Task: estimate the GGA-PBE result for UMgOs2 in Fm-3m, cubic.
Answer: atomic volume 17.6 Å³/atom

Task: estimate the r²SCAN result for Cs2HgF4 in I4/mmm, tetragonal.
Answer: atomic volume 22.4 Å³/atom

Q: What does GGA-PBEsol give for Ti4H3 in I-43d, cubic?
A: The atomic volume is 10.6 Å³/atom.

Task: estimate the r²SCAN result for K2Zr2O5 in C2/c, monoclinic.
Answer: atomic volume 15.4 Å³/atom
When K2Zr2O5 (Pnna) is measured, the volume is 15.36 Å³/atom (diffraction).

Task: estimate the r²SCAN+rVV10 result for lithium hexahydroxoplatinate(IV) in R-3, rhombohedral.
Answer: atomic volume 7.5 Å³/atom

Q: What does r²SCAN give for Mn2NiAuSb2 in R3m, rhombohedral?
A: The atomic volume is 19.5 Å³/atom.

Q: What does r²SCAN give for ZrFe3Co2 in Imm2?
A: The atomic volume is 13.2 Å³/atom.

Q: What does r²SCAN+rVV10 give for RbK4Cl5 in P4/m, tetragonal?
A: The atomic volume is 26.7 Å³/atom.

Q: What does r²SCAN give for ZnCo4O5 in I-4, tetragonal?
A: The atomic volume is 11.6 Å³/atom.

Q: What does GGA-PBE give for CsTc2P2 in I4/mmm, tetragonal?
A: The atomic volume is 23.0 Å³/atom.

Task: estimate the r²SCAN+U result for NaMn2O4 in C2/m, monoclinic.
Answer: atomic volume 10.8 Å³/atom

Q: What does HSE give for Rb3NaMo2O8 in P-3m1, trigonal?
A: The atomic volume is 18.9 Å³/atom.

Q: What does r²SCAN+rVV10 give for Hf5Sn2Te2S10 in C2/m (no spin)?
A: The atomic volume is 26.2 Å³/atom.

Q: What does r²SCAN give for La2EuO2F4 in P-3m1, trigonal?
A: The atomic volume is 16.1 Å³/atom.

Q: What does r²SCAN give for CsCaZrF7 in Cmcm, orthorhombic?
A: The atomic volume is 16.9 Å³/atom.

Task: estimate the HSEsol result for BaSrI4 in Pmc21, orthorhombic.
Answer: atomic volume 44.7 Å³/atom